Simulation summary

According to GGA-PBEsol, magnesium metavanadate [C2/m, No. 12] has an a of 9.872 angstrom, a unit-cell parameter b of 3.461 angstrom, a c of 7.001 angstrom, a ρ of 3.116 g/cm3, a mean nearest-neighbor separation of 1.737 angstrom and a conventional unit-cell parameter β of 98.07 °. When MgV2O6 (C2/m) is measured, a = 9.296, b = 3.5, c = 6.741 Å (monoclinic brannerite-type, powder XRD, on the paper's own axes).
According to r²SCAN, SnGa4Se7 [Pc, No. 7] (+1% uniaxial strain along [001]) has an a of 7.645 angstrom, a unit-cell parameter b of 6.733 angstrom, a c of 13.28 angstrom, a ρ of 4.824 g/cm3, a mean nearest-neighbor separation of 2.430 angstrom and a distance from tin to the closest atom in its first coordination shell of 2.776 angstrom. Measurements on SnGa4Se7 (Pc) find a = 7.577, b = 6.666, c = 13.023 Å (293 K, X-ray diffraction, on the paper's own axes). Measurements on unstrained SnGa4Se7 (monoclinic, Pc) find a density of 5.009 g/cm³ (single crystal, X-ray density).
According to r²SCAN, MgZnO2 [C2/m] (at 10 GPa) has an a of 9.777 angstrom, a unit-cell parameter b of 2.948 angstrom, a c of 5.097 angstrom, a ρ of 5.586 g/cm3, a mean nearest-neighbor separation of 2.073 angstrom and a distance from zinc to the closest atom in its first coordination shell of 2.092 angstrom.
According to GGA-PBEsol, SnSi5Ge6 [Pmm2] has an a of 3.989 angstrom, a unit-cell parameter b of 11.99 angstrom, a c of 5.632 angstrom, a ρ of 4.282 g/cm3, a mean nearest-neighbor separation of 2.420 angstrom and a distance from germanium to the closest atom in its first coordination shell of 2.392 angstrom.
At the PBE+D3(BJ) level, AuTeI [P2_1/c, No. 14] (+3% biaxial strain in the (010) plane) shows an a of 7.254 angstrom, a unit-cell parameter b of 7.303 angstrom, a c of 7.644 angstrom, a ρ of 7.689 g/cm3, a mean nearest-neighbor separation of 2.688 angstrom and a distance from tellurium to the closest atom in its first coordination shell of 2.674 angstrom. Measurements on AuTeI (P21/c) find a = 7.313, b = 7.624, c = 7.255 Å (crystal structure determination, on the paper's own axes).
According to GGA-PBEsol, MnFe2Pt3Ni6 [Pmm2, No. 25] (+3.6% biaxial strain in the (100) plane) has an a of 3.473 angstrom, a unit-cell parameter b of 3.785 angstrom, a c of 11.25 angstrom, a ρ of 12.40 g/cm3, a mean nearest-neighbor separation of 2.506 angstrom and a distance from iron to the closest atom in its first coordination shell of 2.436 angstrom.
According to GGA-PBE, Pb2TiRuO6 [Pmm2, No. 25] (+0.8% biaxial strain in the (001) plane) has an a of 3.987 angstrom, a unit-cell parameter b of 8.085 angstrom, a c of 3.957 angstrom, a ρ of 8.585 g/cm3, a mean nearest-neighbor separation of 2.067 angstrom and a distance from lead to the closest atom in its first coordination shell of 2.561 angstrom.
According to rev-vdW-DF2, VSn2S6 [P-3m1, No. 164] (at 1 GPa) has an a of 3.554 angstrom, a c of 16.88 angstrom, a ρ of 4.323 g/cm3, a mean nearest-neighbor separation of 2.513 angstrom, a distance from tin to the closest atom in its first coordination shell of 2.556 angstrom and a longest Sn–neighbour distance in the first coordination sphere of 2.557 angstrom.
At the PBE+D3(BJ) level, AlB3N4 [Pmm2, No. 25] (at 8 GPa) shows an a of 2.618 angstrom, a unit-cell parameter b of 5.642 angstrom, a c of 4.681 angstrom, a ρ of 2.772 g/cm3, a mean nearest-neighbor separation of 1.490 angstrom and a distance from aluminum to the closest atom in its first coordination shell of 1.653 angstrom.
At the GGA-PBEsol level, TiMoN2 [Cc, No. 9] shows an a of 5.650 angstrom, a unit-cell parameter b of 9.859 angstrom, a c of 5.532 angstrom, a ρ of 7.409 g/cm3, a mean nearest-neighbor separation of 2.128 angstrom and a conventional unit-cell parameter β of 90.17 °.
At the GGA-PBEsol level, HfV3O8 [Pmmm, No. 47] (+3% biaxial strain in the (001) plane) shows an a of 3.046 angstrom, a unit-cell parameter b of 6.726 angstrom, a c of 6.464 angstrom, a ρ of 5.758 g/cm3, a mean nearest-neighbor separation of 1.970 angstrom and a distance from vanadium to the closest atom in its first coordination shell of 1.922 angstrom.
According to GGA-PBE, La4N3F3 [P2/m, No. 10] has an a of 6.491 angstrom, a unit-cell parameter b of 3.926 angstrom, a c of 7.091 angstrom, a ρ of 6.016 g/cm3, a mean nearest-neighbor separation of 2.440 angstrom and a conventional unit-cell parameter β of 91.18 °.
At the GGA-PBE level, W4Co2C [Fd-3m, No. 227] shows an a of 11.30 angstrom. As measured, it has a = 11.21 Å.
At the r²SCAN level, ordered Zn0.5Cd0.5Te [P-4m2, No. 115] (at 3 GPa) shows an a of 4.370 angstrom, a c of 6.276 angstrom, a ρ of 5.998 g/cm3, a mean nearest-neighbor separation of 2.654 angstrom, a distance from cadmium to the closest atom in its first coordination shell of 2.769 angstrom and a longest Cd–neighbour distance in the first coordination sphere of 2.769 angstrom.
At the r²SCAN level, Cs2LiLuCl6 [R-3m, No. 166] shows an a of 7.391 angstrom, a c of 36.54 angstrom, a ρ of 3.806 g/cm3 and a mean nearest-neighbor separation of 2.770 angstrom.
According to GGA-PBEsol, Ba3Mn2O8 [R-3m] (+1.5% uniaxial strain along [0001]) has an a of 5.631 angstrom, a c of 21.57 angstrom, a ρ of 5.467 g/cm3, a mean nearest-neighbor separation of 1.913 angstrom, a distance from manganese to the closest atom in its first coordination shell of 1.678 angstrom and a longest Mn–neighbour distance in the first coordination sphere of 1.698 angstrom. When unstrained Ba3Mn2O8 (R-3m) is measured, the density is 5.25 g/cm³. When unstrained Ba3Mn2O8 (R-3m) is measured, a = 5.711, c = 21.444 Å (295 K, diffraction).